Calculations on Rh<sub>2</sub>V<sub>5</sub>Ta (P-4m2) ((001) plane strained biaxially by -2%) with r2SCAN yield a strain along the (001) plane normal of 1.272 %.
With PBEsol, we obtain for Cr<sub>2</sub>Mg<sub>2</sub>O<sub>7</sub> (C2/m) (parallel (FM) spin order) an average volume per atom of 11.7 Å³/atom.
Measurements on TiFe2Si (full Heusler L2_1, Fm-3m) find a band gap of 0.4 eV (film, 300 K, optical absorption). With HSEsol, we obtain for TiFe2Si (Fm-3m) a computed minimum direct energy gap of 2.036 eV.
Calculations on O (R-3m) (at 1.5 GPa) with LDA yield an average volume per atom of 12.9 Å³/atom.
Calculations on KRuBi2O6 (R3) (-1.2% biaxial strain in the (0001) plane) with PBEsol yield an electronic DOS in a window of about ±0.2 eV centered on the Fermi energy of 0.496 states/eV per atom, a spin polarisation in the vicinity of the Fermi level of -37.87 %, a largest atomic spin magnetic moment of 0.816 Bohr magnetons, a strain energy per atom of 2.462 meV per atom and an average in-plane stress (tensile positive) of -2.123 GPa.
Calculations on Al<sub>4</sub>Pd<sub>2</sub>Sc<sub>3</sub> (P-6) with PBEsol yield a compression modulus of 106 GPa.
Calculations on In<sub>2</sub>AgAsSe<sub>2</sub> (I-4m2) with PET-OMat-S (machine-learned potential) yield a softest optical mode frequency at q = 0 (negative if unstable) of 34.36 cm⁻¹.
Calculations on Ac<sub>2</sub>OH<sub>4</sub> (R-3m) with PBEsol yield a C13 of 32.38 GPa, a C33 of 135.9 GPa, a C44 of 30.99 GPa, a Poisson's ratio (Voigt–Reuss–Hill average) of 0.320, a polycrystalline P-wave velocity of 3.917 km/s and a transverse sound velocity v<sub>t</sub> of the polycrystalline aggregate of 2.015 km/s.
Experiment gives Fe3Pt (Cu3Au (L1_2) type, ordered, Pm-3m) a saturation moment per atom of 2.2 μB (extrapolated to 0 K, magnetization). Calculations on Fe3Pt (Pm-3n) (spins parallel) with HSE06 yield a magnetization M of 2.40 μB/atom.
With r2SCAN, we obtain for PtNiAl2 (Pm-3m) an average volume per atom of 13.1 Å³/atom.
With r2SCAN+SOC, we obtain for Ga<sub>4</sub>Zr<sub>4</sub>TiHf (P4/m) an electronic DOS in a window of about ±0.2 eV centered on the Fermi energy of 0.626 states/eV per atom, a largest atomic spin magnetic moment of 1.168 Bohr magnetons and a max. abs. orbital moment on a single atom of 0.031 Bohr magnetons.
With HSE06, we obtain for MnFeO<sub>3</sub> (P2<sub>1</sub>/m) (external pressure of 4 GPa) a magnetization M of 1.40 μB/atom.
Calculations on Bi<sub>2</sub>VZr<sub>3</sub>Sc<sub>3</sub> (P-62m) with r2SCAN yield an average volume per atom of 22.8 Å³/atom.
Calculations on Mn<sub>8</sub>Ge (I4/mmm) ((001) plane strained biaxially by +0.8%) with HSE06 yield an electronic DOS in a window of about ±0.2 eV centered on the Fermi energy of 0.523 states/eV per atom, a strain energy per atom of 1.572 meV per atom and an average in-plane stress (tensile positive) of 2.598 GPa.
With SOGGA, we obtain for Mn<sub>2</sub>SbBi (R-3m) an average volume per atom of 21.2 Å³/atom.
With r2SCAN+D3(BJ), we obtain for C<sub>11</sub>H<sub>7</sub>AuIN (P-1) a computed minimum direct energy gap of 2.824 eV.
Calculations on SnCdK<sub>2</sub>I<sub>6</sub> (R3) with r2SCAN yield an average volume per atom of 42.9 Å³/atom.
Calculations on BeCu2SnS4 (I-42m) with PBEsol yield a formation energy of -0.54 eV per atom.
Calculations on MnSr<sub>3</sub>O (Pm-3m) with r2SCAN (remark: doubtful) yield a spin polarisation in the vicinity of the Fermi level of 43.62 %.
Calculations on LuNa<sub>3</sub>Cl<sub>6</sub> (R3) with PET-OMat-S (machine-learned potential) yield a softest optical mode frequency at q = 0 (negative if unstable) of 70.49 cm⁻¹.
With PBEsol, we obtain for NiFe<sub>6</sub>Mn (Pmm2) a computed band-gap energy of 0.00 eV.
Calculations on Sc2OS2 (P4/nmm) (+2.4% biaxial strain in the (001) plane) with HSE06 yield a computed minimum direct energy gap of 0.960 eV.
Calculations on C<sub>8</sub>H<sub>10</sub>Sb<sub>2</sub> (P2<sub>1</sub>/c) with rVV10 (remark: doubtful: the gap is so narrow that the bands may be crossed or inverted) yield a computed minimum direct energy gap of 0.055 eV.
With r2SCAN, we obtain for Ga3AlN4 (P3m1) (+1.6% uniaxial strain along [0001]) an average electron effective mass of 0.21 m_0.